DFT results

## RbSbF₆(112̄0) slab (space group No. 148), 7.7 Å slab
GGA-PBEsol results
VBM depth below vacuum: 9.8 eV

## intermetallic NiCuAl(112̄0) slab (space group No. 156), 5.4 Å slab
GGA-PBE results
surface energy: 1.4 J/m^2

## aluminum indium gallium nitride Al₂InGa₉N₁₂ (space group No. 8), neutral V_N center (site 1 of 8), 24-atom supercell, elemental reference states
TPSS results
remark: doubtful: it includes the strain energy of another functional's geometry
E_f: 3.5 eV

## Au (space group Fm-3m)
DFT-LDA results
V/N: 17 Å³ per atom
expt.: volume = 16.96 Å³/atom (diffraction)

## K3Na2Cl5 (space group Immm), (100) surface, 8.3 Å film
GGA-PBEsol results
average distance from each atom to its closest neighbor: 2.815 Å
distance between the top and bottom atomic planes of the slab: 6.622 Å
closest atom–atom distance: 2.627 Å

## ordered GeS₀.₅Se₀.₂₅Te₀.₂₅ (space group No. 8), nanosheet, 2L
DFT-LDA results
remark: doubtful
VBM depth below vacuum: 4.9 eV

## Ga2AlP2As (space group I-4m2), (100) surface, 5.9 Å film
r2SCAN meta-GGA results
VBM depth below vacuum: 5.5 eV

## K3NaTeSO8 (space group P3m1)
PBE+D3(BJ) results
conduction-band effective mass: 0.73 m_0

## intermetallic SrGa₄(1 0 0) slab (space group No. 139), 4.4 Å slab
GGA-PBEsol results
average distance from each atom to its closest neighbor: 2.782 Å
distance between the top and bottom atomic planes of the slab: 2.485 Å
closest atom–atom distance: 2.633 Å

## InGaZnO4 (space group R3m), N substituting for O (next to 3 In and 1 Zn), 1 in 16
PBE+D4 results
remark: doubtful: it includes the strain energy of another functional's geometry
substitution energy E_sub: 4.8 eV

## CrSBr (space group No. 59), nanosheet, 2L
DFT-LDA results
cleaving energy: 0.2 J/m^2

## AuGaSTe(112̄0) slab (space group No. 160), 8.5 Å slab
GGA-PBE results
E_vac − E_CBM: 4.1 eV

## TiGeSi₂N₄O₂ (space group No. 1)
GGA-PBE results
remark: doubtful
conduction-band effective mass: 2.16 m_0

## Ga₂AlP₂Sb, (112̄0)-oriented film, ≈8-Å-thick layer, indices in the ordered crystal's lattice basis
HSE06@PBE results
VBM depth below vacuum: 5.4 eV

## YScInN3 (space group C2/m)
r2SCAN meta-GGA results
E_form: -1.3 eV/atom

## TiMoC2 (space group R-3m)
PW91 results
average DOS within approximately ±0.2 eV of the Fermi level: 0.342 states/eV per atom
⟨v_F⟩: 5.111 10⁵ m/s

## In₂GaP₂As (space group No. 156), Hg_In center (site 4 of 4), 1 of 12 replaced
PET-OMat-S (machine-learned potential) results
substitution energy E_sub: 1.3 eV

## ordered Sc₀.₈In₀.₂N (space group No. 87)
DFT-LDA results
remark: doubtful: it includes the strain energy of another functional's geometry
E_form: -1.8 eV/atom

## molybdenum aluminum silicide Mo₆AlSi (space group No. 200)
DFT-LDA results
average DOS within approximately ±0.4 eV of the Fermi level: 0.483 states/eV per atom

## cadmium mercury zinc telluride CdHgZnTe₃ (space group No. 44)
GGA-PBEsol results
V/N: 32 Å³ per atom

## ordered SnGe₁.₅Si₀.₅N₄ (space group No. 5), neutral Si_Ge center (site 2 of 2), supercell size: 28 atoms
HSE06@PBE results
calculated largest energy gap near the Fermi level: 2.378 eV
calculated occupied-unoccupied gap: 2.378 eV

## Cu₂AsBr (space group No. 156)
GGA-PBEsol results
E_form: 0.0 eV/atom

## indium gallium phosphide In₂GaP₃ (space group No. 156), (112̄0) surface, 8.1 Å slab
DFT-LDA results
remark: doubtful: it includes the strain energy of another functional's geometry
surface energy: 0.8 J/m^2

## ordered LiZnAs₀.₇₅P₀.₂₅ (space group No. 215)
GGA-PBEsol results
n_e − n_o: 0.000

## intermetallic Ag₂Cu₂Al (space group No. 160)
revPBE results
remark: doubtful: it includes the strain energy of another functional's geometry
E_form: 0.1 eV/atom

## ordered In₀.₅Al₀.₅P₀.₅Sb₀.₅(112̄0) slab (space group No. 160), 4.2 Å slab
GGA-PBEsol results
calculated E_gap: 1.6 eV

## delafossite CuInO₂(112̄0) slab (space group No. 166), 8.4 Å slab
HSE06 hybrid DFT results
calculated E_gap: 1.3 eV

## thortveitite (Sc₂Si₂O₇)
GGA-PBEsol results
E_form: -3.3 eV/atom

## intermetallic WAl₅ (space group No. 182), neutral V_W center, supercell size: 48 atoms, chemical potential limit: W-rich
GGA-PBEsol results
remark: doubtful: it includes the strain energy of another functional's geometry
E_f: 2.7 eV

## Ru, (101̄0)-oriented film, roughly 7 Å in thickness, outermost Ru sites occupied by Ni
GGA-PBE results
workfunction: 4.9 eV

## Al₂BN₃(1 0 0) slab (space group No. 36), 4.5 Å slab
r²SCAN+D4 results
E_vac − E_CBM: 2.4 eV

## cadmium palladium oxide CdPdO₂ (space group No. 53)
DFT-LDA results
remark: doubtful
directional harmonic mean hole mass ⟨1/m_h*⟩⁻¹: 1.177 m_0